Within r2SCAN+rVV10, delafossite AlCuO2 (space group R-3m) is found to have an average volume per atom of 10 Å^3/atom. Measurements on it find a volume of 10.04 Å³/atom (diffraction).
Within the study of adsorption in HSE06+D4 (starting from r2SCAN's structures), the trigonal Hf8AuC4SeBr7(0001) surface (space group P3m1) is found to have a HSE06-D4 E_ad of H of -1.08 eV, a HSE06-D4 adsorption energy of OH of -0.16 eV and a HSE06+D4 adsorption energy difference ΔE_H* − ΔE_OH* of -0.92 eV.